DFT (PBEsol) predicts that UOsGa5 (P4/mmm) (+1% biaxial strain in the (100) plane) has a volume of 18 Å³ per atom.
DFT (PBEsol) gives tetragonal KRbCu₂C₄ (P4/mmm, No. 123) a volume of 23 Å³ per atom.
MACE-MPA-0 (machine-learned potential) predicts that rhombohedral Ge₇Si₆C₃ (R3m, No. 160) (pressurized to 6 GPa) has a volume of 17 Å³ per atom.
SevenNet-0 (machine-learned potential) predicts that orthorhombic ordered Mg₀.₅Hg₀.₅Te (Amm2, No. 38) has a volume of 36 Å³ per atom.
MACE-MPA-0+D3(BJ) (machine-learned potential) gives monoclinic BaSrBi₄O₈ (Cm, No. 8) a volume of 19 Å³ per atom.
rev-vdW-DF2 predicts that monoclinic SiH₄ (C2/c, No. 15) (pressurized to 2 GPa) has a volume of 10 Å³ per atom.
When C10H10Cl2HgN6O2 (P-1) at ambient pressure is measured, the volume is 11.54 Å³/atom (298 K, diffraction). HSE06+D3 gives triclinic C₁₀H₁₀Cl₂HgN₆O₂ (P1̄, No. 2) (pressurized to 0.5 GPa) a volume of 11 Å³ per atom.
rMS-RPBEl predicts that tetragonal Fe₃Al₅ (P4/mmm, No. 123) has a volume of 13 Å³ per atom.
PET-MAD-S 1.6 (machine-learned potential) predicts that Cr₂GaC MAX phase (P6₃/mmc, No. 194) (-2% isotropic strain within the (0001) plane) has a volume of 11 Å³ per atom.
DFT (PBEsol) gives Cd8SSe7 (P3m1) a volume of 28 Å³ per atom.
DFT (r2SCAN) predicts that YAsSb (P4/nmm) has a volume of 25 Å³ per atom.
DFT (LDA) predicts that Sc3AuGa3Ge2 (P-62m) has a volume of 17 Å³ per atom.
When C10H24Cu2N4O8 (P-1) at ambient pressure is measured, the volume is 8.57 Å³/atom (123 K, diffraction). r²SCAN+D3(BJ) gives triclinic C₁₀H₂₄Cu₂N₄O₈ (P1̄, No. 2) (pressurized to 1 GPa) (remark: not the ground state) a volume of 8 Å³ per atom.
DFT (PBEsol) gives orthorhombic Cu₂AlF₅ (Immm, No. 71) a volume of 11 Å³ per atom.
DFT (r2SCAN) gives monoclinic YWAs₃ (P2₁/m, No. 11) (-1% isotropic strain within the (001) plane) a volume of 30 Å³ per atom.
In experiments on CoPt3 (Pm-3m), the volume is 14.06 Å³/atom (diffraction). PET-OMat-S (machine-learned potential) gives tetragonal CoPt₃ (P4/mmm, No. 123) a volume of 15 Å³ per atom.